compound & space group & case & functional & cell volume per atom [Å3/atom] & observed \\
\hline
ZrIr2Ni & P4/mmm & - & r²SCAN & 15 & - \\
antiperovskite Ti$_{3}$InN & - & (001) biaxial strain, ε = +1% & LDA & 14 & - \\
half-Heusler ZrNiGe & - & (001) biaxial strain, ε = +1.5% & LDA & 16 & - \\
Lu$_{2}$MoO$_{6}$ & #121 & - & r²SCAN & 13 & - \\
CsNbO$_{3}$ (cesium niobate) & #160 & - & PBEsol & 15 & CsNbO3 (P21/c): volume 18.67 Å³/atom (diffraction) \\
In$_{4}$Al$_{2}$P$_{3}$Sb$_{3}$ & #156 & - & vdW-DF2 & 32 & - \\
BaSrZr$_{2}$O$_{6}$ & #44 & - & SevenNet-l3i5+D3(BJ) (machine-learned potential) & 15 & - \\
stannite Ag$_{2}$CoSnS$_{4}$ & - & (100) biaxial strain, ε = -0.8% & SevenNet-l3i5 (machine-learned potential) & 23 & - \\